PBE+D3(BJ) predicts that Ga2PN (P-4m2) (remark: doubtful: it includes the strain energy of another functional's geometry) has an energy of mixing from GaP and GaN in the F-43m structure of 221.6 meV/atom. rVV10 predicts that MoCo (P4/mmm) has a calculated band gap of 0.00 eV. DFT (PBEsol) predicts that the (001) surface plane of CrB-type CaSi (7.7 Å film) has a mean distance to the nearest neighbour of 2.722 Å, a distance between the film's outermost nuclei of 6.195 Å and a shortest distance between two atoms of 2.358 Å. In the lab, GeS0.5Se0.5 (alloy, Pnma) shows an ionisation energy of 5.6 eV (XPS). rev-vdW-DF2 predicts that a 2D form of monoclinic ordered GeS₀.₅Se₀.₅ (P2₁/m) (1 layer) has an ionization potential of 4.80 eV. rev-vdW-DF2 gives trigonal TiAsI (P3m1) an energy of formation of -0.73 eV per atom. DFT (PBEsol) predicts that the (010) surface plane of orthorhombic ordered Sn₀.₅Ge₀.₅O₂ (Cmmm) (16.4 Å film) has an ionization potential of 7.33 eV. Measurements on Si3N4 (amorphous) find an electron affinity of 2.1 eV. DFT (PBEsol) predicts that the (0001) surface plane of beta-Si₃N₄ (5.8 Å film) has an electron affinity of 3.92 eV. MACE-MPA-0 (machine-learned potential) predicts that Fe2CoPt2MnNi2 (C2/m) has a volume of 13.0 Å³ per atom. DFT-LDA gives Cl_S (next to 3 Zr) in trigonal ZrWS₂Se₂ (P3m1) (25% Cl) a density of states within about 0.4 eV of the Fermi level of 0.321 states/eV per atom. DFT (PBEsol) predicts that tetragonal ordered Cs₀.₅K₀.₅HF₂ (I422) (remark: doubtful: the cell and its end members may not have kept one structure) has an energy of mixing from KHF2 and CsHF2 in the I4/mcm structure of 23.27 meV/atom. rev-vdW-DF2 gives a sheet of PtPdS4 an ionization potential of 6.38 eV. DFT (PBEsol) gives the (112̄0) surface plane of rhombohedral ordered Hf₀.₅Ti₀.₅Si (R3̄m) (3.8 Å film) a density of states within about 0.2 eV of the Fermi level of 1.226 states/eV per atom.